1. HfZr2TiO8 [#121], substitutional vanadium impurity at the Ti site, 1/4 substitution: PBE energy of substitution 2.39 eV
2. MgHfTiO5 [#12]: r²SCAN (remark: doubtful) conduction-band effective mass 3.53 m₀
3. Na2BrCl [P4/mmm]: PBEsol+D3(BJ) computed band gap 4.76 eV
4. beta-cristobalite SiO2 [#122], (110) surface, 8.9 Å slab: PBE IP 8.16 eV; vs observed: SiO2 (amorphous): ionisation energy = 9.4 eV
5. Cr2SbTe [#187], (11-20) surface, 4.0 Å slab: PBEsol magnetic moment 1.64 Bohr magnetons per atom
6. BiSb3SeTe5 [#8], Sb_Te^× (site 2 of 5), 30-atom supercell, elemental reference states: PBE+D3(BJ) formation energy 0.65 eV
7. Sc2InGaN4 [P21/m], Ti substituting for Ga, 1 in 4: r²SCAN (remark: doubtful: it includes the strain energy of another functional's geometry) energy of substitution -3.00 eV
8. Sc3In2AlN6 [#99], V_In^× (site 2 of 2), 48-atom supercell, elemental reference states: MACE-MPA-0+D3(BJ) (machine-learned potential) formation energy 3.22 eV
9. Al2SeS [#160], nanosheet, 2 monolayers: HSE03 (remark: doubtful) IP 6.19 eV
10. In6PAs3Sb2 [Pmm2], neutral Cu interstitial, 24-atom cell: LDA largest atomic shift in the host crystal 0.166 Å
11. NbSi3C4 [#156], Nb_i^×, 32-atom supercell, elemental reference states: PET-OMat-S (machine-learned potential) formation energy 4.62 eV
12. TaW7N8 [#6], V_N^× (site 8 of 8), supercell of 32 atoms: AM05 N(E) within ~0.4 eV of EF 0.423 states/eV per atom
13. MgCdTe2 [#156], Bi_Mg, 1/9 substitution: PBEsol (remark: doubtful) energy of substitution 2.84 eV
14. CsCl-type TiCo, (110) surface, 6.3 Å slab: r²SCAN (remark: doubtful: it includes the strain energy of another functional's geometry) surface energy per unit area 2.31 J m⁻²
15. TiS2 [#29]: PBE V/N 17.5 A^3/atom; vs observed: TiS2 (C2/m): volume = 39.12 Å³/atom (diffraction)
16. Si2GeN4 [P21/m], (010) surface, 7.4 Å film: PET-MAD-S 1.6 (machine-learned potential) surface energy per unit area 2.74 J m⁻²
17. In3P2As [#25], As_i^×, supercell of 24 atoms: PBEsol (remark: doubtful) total spin magnetic moment of the cell 0.331 Bohr magnetons, highest spin moment of any atom 0.059 Bohr magnetons
18. 4H-SiC [#186], (10-10) surface, H-terminated 5.4 Å slab: HSEsol computed lowest direct bandgap 4.114 eV; vs observed: bulk SiC (3C, F-43m): smallest direct gap = 6.0 eV (298 K)
19. PdCd3 [Pm-3m], Co substituting for Pd, 1 in 8: PBEsol unit-cell parameter a 4.150 Å, average nearest-neighbor distance at the 12-coordinate dopant site 2.902 Å, change in average atomic volume -0.677 %
20. HfZnO3 [#155], O_i^×, 40-atom supercell, elemental reference states: SevenNet-l3i5+D3(BJ) (machine-learned potential) formation energy 1.44 eV
21. InGaN2 [#156], C_N (site 5 of 6), 1/18 substitution: PBEsol computed HOMO-LUMO energy gap ΔEHL 0.000 eV
22. TiNiSi2 [Pmn21], (100) surface, 5.7 Å film: PBEsol surface energy per unit area 1.68 J m⁻²
23. Sn3Ge2Si [#156], (11-20) surface, H-terminated 6.4 Å slab: PBE E_surf with the bulk solid and H2 molecules as reference states 0.263 J m⁻²
24. Ni2CuAg3 [Amm2]: EAM (force field) modulus of rigidity (Hill average) 34.68 GPa, aggregate Young's modulus Y (VRH) 94.58 GPa, Γ-point frequency of the computational cell's topmost phonon branch 209.6 1/cm, alloy formation enthalpy from the I4/mmm parent compounds NiCu2 and NiAg2 29.67 meV/atom, VRH Poisson's ratio 0.363, vL (polycrystal) 4.122 km/s
25. In3GaSb4 [#38]: PBEsol bulk modulus K 44 GPa
26. sodalite-type MgO, (001) surface, 9.4 Å slab: HSE06@PBE computed lowest direct bandgap 2.103 eV; vs observed: bulk MgO (rock-salt, Fm-3m): band gap = 7.8 eV (approximate)
27. SnGeS4 [I41/a], sheet, 1 layer: r2SCAN+D3(BJ) IP 6.06 eV
28. Li2TaNbS6 [#146]: MACE-MPA-0 (machine-learned potential) V/N 19.6 A^3/atom
29. Au3Cu [Pm-3m], Ni substituting for Cu, 1 in 8: PBEsol N(E) within ~0.4 eV of EF 0.369 states/eV per atom
30. Al2PSb [R3m], (11-20) surface, 14.4 Å film: PBEsol computed band gap 0.28 eV
31. InGaAl2O6 [#8]: PBE conduction-band effective mass 0.29 m₀
32. GeS, nanosheet: PET-OMAD-S (machine-learned potential) (remark: doubtful: it relaxed to a cell whose proportions differ from the given one's by over 8%) Γ-point frequency of the computational cell's topmost phonon branch 332.1 1/cm